Calculated properties

1. Pt4 Sb1 (No. 74): DFT-r2SCAN number of 5d electrons per platinum atom in filled states 9.0, Pt 5d-band center vs. EF (occupied states) -3.43 eV, number of 5s electrons per antimony atom in filled states 1.7, Sb 5s-band center vs. EF (occupied states) -10.24 eV, number of 5p electrons per antimony atom in filled states 3.0, Sb 5p-band center vs. EF (occupied states) -5.67 eV
2. La2NiSiN (P21/m): DFT-r2SCAN average atomic basin volume of lanthanum from Bader analysis 22.1 Å³, average atomic basin volume of nickel from Bader analysis 16.4 Å³, average atomic basin volume of silicon from Bader analysis 27.5 Å³, average atomic basin volume of nitrogen from Bader analysis 14.9 Å³
3. Al5 Mg1 Sc6 (No. 65): DFT-r2SCAN principal EFG component Vzz at the Mg site -0.09 ×10²¹ V/m², EFG asymmetry parameter η at the Mg site 0.38, absolute value of the nuclear quadrupole coupling constant of magnesium 0.442 MHz, highest zero-field quadrupole resonance frequency of the Mg nuclei 0.129 MHz
4. Cs1 H1 S6 (No. 2): r2SCAN+rVV10 ⟨q_Bader⟩(Cs) 0.84 e, ⟨q_Bader⟩(H) 0.18 e, ⟨q_Bader⟩(S) -0.17 e
5. K5 Np1 O8 (No. 82): DFT-HSE06 calculated band gap 2.76 eV
6. Cu1 Na2 S3 Sb1 (No. 14): r2SCAN shifted to the HSE06 gap calculated absorption edge offset above Eg 0.00 eV, photon energy at which the direct absorption coefficient reaches 10 μm⁻¹ 2.34 eV, α_direct at λ = 589 nm 0.00 per μm, maximum theoretical PV efficiency for a 0.5-micrometer-thick absorber (direct absorption only) 19.9 %
7. Cd2 Cs3 F9 Rb1 (No. 164): DFT-r2SCAN resistivity–mean free path product along the worst axis 126 ×10⁻¹⁶ Ω m², current spin polarization -100 %
8. Sc2HfRh9 (P4/mmm): DFT-r2SCAN average atomic basin volume of scandium from Bader analysis 9.2 Å³, average atomic basin volume of hafnium from Bader analysis 11.5 Å³, average atomic basin volume of rhodium from Bader analysis 16.5 Å³
9. Al3 Rh2 Ti1 (No. 123): DFT-r2SCAN single-crystal elastic constant C11 299 GPa, single-crystal elastic constant C12 86.2 GPa, single-crystal elastic constant C13 125 GPa, single-crystal elastic constant C33 203 GPa, single-crystal elastic constant C44 126 GPa, single-crystal elastic constant C66 102 GPa
10. HfB2O5 (P21/c): DFT-r2SCAN hydrostatic pressure coefficient of the energy gap 6.7 meV/GPa, calculated volume deformation potential of the band gap aV -1.60 eV, calculated change in the smallest direct energy gap per unit volumetric strain -2.01 eV, bulk modulus 237 GPa [observed: bulk modulus 223 GPa (single crystal, synchrotron single-crystal X-ray diffraction in a diamond anvil cell)]
11. Ni1 Rh6 Zn1 (No. 12): DFT-r2SCAN volume magnetization μ0M 0.19 T, Fermi-level spin polarization -23 %
12. Ta1 W4 Zr1 (No. 216): DFT-r2SCAN plasma frequency 5.01 eV, Fermi-surface rms average of vF 6.39 ×10⁵ m/s, resistivity–mean free path product (ρλ) 13.1 ×10⁻¹⁶ Ω m²